Within PET-OMat-S (machine-learned potential), Cu3Pt2Co2 (space group I4mm) is found to have a bulk modulus B_0 of 169 GPa.
Ni6PdCo2Fe3 (space group Pmm2) was studied in TM, where its D(E) averaged from about 0.4 eV below to about 0.4 eV above E_F equals 0.707 states/eV per atom, its spin polarization P close to the Fermi level equals -54.18 % and its highest spin magnetic moment among all atomic sites equals 2.945 Bohr magnetons.
Within GGA-PBEsol, CuAl2-type iron distannide is found to have a volume per atom of 18 Å^3/atom. In experiments on it, the volume is 18.97 Å³/atom (diffraction).
Hg4ZnMgS6 (space group Cm) was studied in HSE, where its volume per atom equals 24 Å^3/atom.
strontium hexafluorotitanate (SrTiF6) (space group R-3m) was studied in r²SCAN, where its volume per atom equals 13 Å^3/atom.
C6Cl2N2S4 (space group P21/c) (+2.4% equibiaxial strain in (001), other strain components zero) was studied in HSE06+D3, where its CBM effective mass equals 1.88 m_0.
Within GGA-PBEsol, In2Al3P5 (space group R3m) (+0.75% biaxial strain in the (10-10) plane) is found to have a volume per atom of 23 Å^3/atom.
Within HSE06+D3, COTe (space group R3m) (+2% strain along [11-20], no Poisson relaxation) (remark: doubtful: the differences between the cells may be largely numerical noise or rounding; without LO-TO splitting) is found to have an ω_max(Γ) of 2034 cm^-1.
Within SCAN+rVV10, VCa2O4 (space group I-42d) (spin-polarized, FM) is found to have a highest spin magnetic moment among all atomic sites of 0.901 Bohr magnetons and an optical transition energy (median) of 7.646 eV.
Lu2ZnGe2 (space group Immm) was studied in HSE, where its volume per atom equals 20 Å^3/atom.
Within SCAN, Ir7Cd (space group Fm-3m) (on the lattice of Ir7Ga) (remark: doubtful) is found to have a D(E) averaged from about 0.2 eV below to about 0.2 eV above E_F of 0.732 states/eV per atom.
Within GGA-PBEsol, Co8HfMg3 (space group P3m1) is found to have a D(E) averaged from about 0.4 eV below to about 0.4 eV above E_F of 1.143 states/eV per atom, a spin polarization P close to the Fermi level of -42.84 % and a highest spin magnetic moment among all atomic sites of 1.296 Bohr magnetons.